First-principles data

Task: estimate the DFT-PBEsol result for Zn8Se7Te (R3m) (-1.5% uniaxial strain along [0001]).
Answer: volume 22.9 Å³/atom

Q: What does DFT (LDA) give for ZrTiSe4 (P2/m) (-3% biaxial strain in the (100) plane)?
A: The volume is 20.9 Å³/atom.
Experimentally, unstrained ZrTiSe4 (P2/m) has a volume of 23.13 Å³/atom (diffraction).

Task: estimate the MACE-MPA-0 (machine-learned potential) result for RuK₂Cl₃Br₃ (R3m, No. 160).
Answer: volume 30.5 Å³/atom

Task: estimate the SevenNet-l3i5 (machine-learned potential) result for PbTiO2S (P4/mmm).
Answer: volume 15.6 Å³/atom

Q: What does DFT-PBE give for NbMo₃O₈ (P2/m, No. 10)?
A: The volume is 11.8 Å³/atom.

Task: estimate the DFT-PBE result for ordered Ga₀.₅Al₁.₅BP₃ (Cm, No. 8) (-4.5% biaxial strain in the (100) plane).
Answer: volume 16.4 Å³/atom

Q: What does PW91 give for RuLaBa₂O₆ (R3̄, No. 148) (remark: not the ground state)?
A: The volume is 16.0 Å³/atom.
Measurements on RuLaBa2O6 (P-1) find a volume of 15.59 Å³/atom (diffraction).

Q: What does DFT-PBE give for ordered Li₉Si₁.₅Ge₂.₅ (P3m1, No. 156)?
A: The volume is 15.5 Å³/atom.